First-principles data

With HSE06, we obtain for Be_{As} (6-fold site) in α-As₂Te₃ (with 8.33% beryllium) a calculated largest gap near E_F of 0.678 eV and a calculated HOMO-LUMO gap of 0.000 eV. As measured, undoped As2Te3 (C2/m) has a band gap of 1.0 eV (298 K).
Calculations on the (100) surface of V₅Al₃ (I4/mmm, #139) (7.3 Å thick film) with r2SCAN+D3(BJ)-ATM yield a DOS within ~0.2 eV of E_F of 0.808 states/eV per atom.
Calculations on Hᵢ (q = 0) in BaCuGa₃ (I4mm, #107) (supercell size: 25 atoms) with r2SCAN yield a DOS within ~0.4 eV of E_F of 0.391 states/eV per atom.
Calculations on the (010) surface of Hg₂Zn₃S₂Te₃ (Imm2, #44) (8.5 Å thick film) with r2SCAN yield an average nearest-neighbor distance ⟨d_NN⟩ of 2.490 Å, an extent of the slab's atomic coordinates along the surface normal of 7.442 Å and a minimum interatomic distance of 2.290 Å.
With BEEF-vdW, we obtain for P substituting for Te (site 1 of 3) in TiPt2Se3Te3 (P3m1) (1 in 12) (remark: doubtful: it includes the strain energy of another functional's geometry) an energy of substitution of 0.51 eV.
With MS-PBEl, we obtain for SrCaAg (C2/m) (remark: doubtful: it includes the strain energy of another functional's geometry) a ΔH_f of -0.22 eV/atom.
With PBEsol, we obtain for the (001) surface of CaPdAs₂ (Cmcm, #63) (9.3 Å thick film) a DOS within ~0.2 eV of E_F of 0.522 states/eV per atom.
With r2SCAN, we obtain for Pd_{Ti} (5-fold site) in TiO₂(B) (on 1 of 12 sublattice sites) an energy of substitution of 9.51 eV.
With BEEF-vdW, we obtain for V_{P} (q = 0) in K₄PtP₂ (R3̄m, #166) (vs. pure elements, 28 atoms/cell) (remark: doubtful: it includes the strain energy of another functional's geometry) a ΔE_f of 1.76 eV.
Calculations on Zrᵢ (q = 0) in K₂ZrTaO₆ (Fm3̄m, #225) (vs. pure elements, 40 atoms/cell) with HSE06 (remark: doubtful: it includes the strain energy of another functional's geometry) yield a ΔE_f of -11.27 eV.
Calculations on Pt_{Au} (q = 0) (next to 8 Au and 4 Pt) in PtAu₃ (Pmmm, #47) (supercell size: 32 atoms) with PBEsol yield a DOS within ~0.4 eV of E_F of 0.474 states/eV per atom.
With r2SCAN, we obtain for a neutral Fe vacancy in Ta5Mo4Fe (P4/mmm) (40-atom cell, from the pure elements) a ΔE_f of 2.37 eV.
Calculations on the (010) surface of Ga4NP2As (Cm) (7.4 Å film) with r2SCAN+D4 yield a CBM depth below vacuum of 3.85 eV.
With HSE06+D3, we obtain for an atomically thin sheet of Sn₂Ge₂S₃Se₅ (Pm, #6) (3 monolayers) a calculated band gap of 1.03 eV.
Calculations on GdTe₂ (P4/nmm, #129) with HSE06 (remark: doubtful) yield a DOS within ~0.2 eV of E_F of 0.149 states/eV per atom.
Calculations on the (100) surface of stannite Cu₂HgSiTe₄ (12.2 Å thick film) with r2SCAN yield an ionization potential of 4.86 eV.
With WC, we obtain for the (100) surface of ordered In₀.₅Al₀.₅Se (P1̄, #2) (14.8 Å thick film) (remark: doubtful: it includes the strain energy of another functional's geometry) a surface energy γ of 0.56 J/m2.
Calculations on the (110) surface of Sn₂OFBr (Cmme, #67) (10.3 Å thick film) with MS-B86bl (remark: doubtful: it includes the strain energy of another functional's geometry) yield a surface energy γ of 0.07 J/m2.
With r2SCAN, we obtain for Mgᵢ (q = 0) in Mg₅Y₃ (Cmmm, #65) (supercell size: 32 atoms) (remark: doubtful: the result may have an error that comes from the set-up or the analysis) a maximum host-atom displacement of 2.777 Å.
With HSE06, we obtain for the (010) surface of LaTaN₂O (Pbcm, #57) (5.6 Å thick film) an average nearest-neighbor distance ⟨d_NN⟩ of 2.032 Å, an extent of the slab's atomic coordinates along the surface normal of 4.965 Å and a minimum interatomic distance of 1.863 Å.
Calculations on vanadium replacing platinum in Pt₂Al₃ (P3̄m1, #164) (on 1 of 18 sublattice sites) with HSE06 yield a DOS within ~0.4 eV of E_F of 0.185 states/eV per atom, a spin polarization ratio near the Fermi energy of 7.50 %, a total spin moment m_s of the cell of 3.993 μ_B and a maximum local spin moment of 2.831 μ_B.
Calculations on MnFe₂Ni₃ (Amm2, #38) with LDA yield a net magnetic moment μ of 1.34 Bohr magnetons per atom.
Calculations on an atomically thin sheet of Sn₃PtS₈ (R3̄m, #166) (1 layer thick) with LAK yield an ionization potential of 6.91 eV.
With r2SCAN, we obtain for orthorhombic IrSi a volume per atom of 14.1 Å³/atom. Experimentally, it has a volume of 13.99 Å³/atom (diffraction).
Calculations on the (110) surface of rock-salt PbTe (6.8 Å thick film) with r2SCAN (remark: doubtful: the gap is so narrow that the bands may be crossed or inverted) yield a calculated band gap of 0.09 eV. In the lab, bulk PbTe (rock salt, Fm-3m) shows a band gap of 0.31 eV (300 K).
Calculations on Sn_{Ta} (site 2 of 3) in Ta₅Rh (P4/mmm, #123) (on 1 of 20 sublattice sites) with r2SCAN+rVV10 yield a DOS within ~0.4 eV of E_F of 0.748 states/eV per atom.
With PET-OMat-S (machine-learned potential), we obtain for Ge_{Tl} in TlGaF₆ (R3̄, #148) (on 1 of 4 sublattice sites) an energy of substitution of -1.92 eV.
Calculations on Ir4Rh5 (I4/mmm) with r2SCAN yield a volume per atom of 13.9 Å³/atom.
Calculations on InAl₄P₃Sb₂ (R3m, #160) with PET-OMAD-S (machine-learned potential) (remark: without LO-TO splitting) yield a highest phonon wavenumber at q = 0 (without LO–TO splitting) of 422 cm-1.
Calculations on the (111) surface of V (Im-3m) (16.2 Å film) with HSE06 (remark: doubtful: it includes the strain energy of another functional's geometry) yield a surface energy γ of 2.83 J/m2. In the lab, V (bcc, Im-3m) shows a mean surface energy of 2.5 J/m².
With PBEsol, we obtain for Sb_{Sn} (6-fold site) in Sn₃As₂Se₆ (P3̄, #147) (on 1 of 9 sublattice sites) an energy of substitution of 0.93 eV.
With PBEsol, we obtain for vanadium replacing iron (site 1 of 2) in Fe₃O₄ (Cmcm, #63) (on 1 of 18 sublattice sites) (remark: not the ground state; doubtful: the cells may be in different spin or electronic states, so their differences needn't come from the stated change) a DOS within ~0.4 eV of E_F of 0.729 states/eV per atom, a spin polarization ratio near the Fermi energy of -71.15 %, a total spin moment m_s of the cell of 56.99 μ_B and a maximum local spin moment of 3.650 μ_B.